κ-Ga2O3 (Pna21), at 300 K; r2SCAN; lattice thermal conductivity 2.9 W/(m K); isotopically pure lattice thermal conductivity 2.9 W/(m K); lattice thermal conductivity in 100 nm grains 2.4 W/(m K); lattice thermal diffusivity 0.97 mm²/s; isochoric heat capacity 3.01 MJ/(m³ K); heat capacity weighted anharmonic linewidth percent of frequency 3.2 [experimental value: Ga2O3 (Pna21): thermal conductivity 3.2 W/(m K) (film, 320 nm, 295 K, time-domain thermoreflectance)]
MoTe2 (P-6m2); HSE06; electronic permittivity 14.6; refractive index 3.82; birefringence 1.478; reflectance below the gap 0.343; electronic polarisability 15.3 Å³ per formula unit [experimental value: MoTe2 (2H, P63/mmc): electronic permittivity 8.4 (along c, 77 K, derived from reflectance at 1.6 um, liquid-nitrogen temperature), refractive index 4.84 (at 1550 nm, in the basal plane, spectroscopic ellipsometry); MoTe2 (P63/mmc): size of the birefringence 1.54 (roughly, negative, for light of 1,550 nm, by spectroscopic ellipsometry, on exfoliated multilayer flakes)]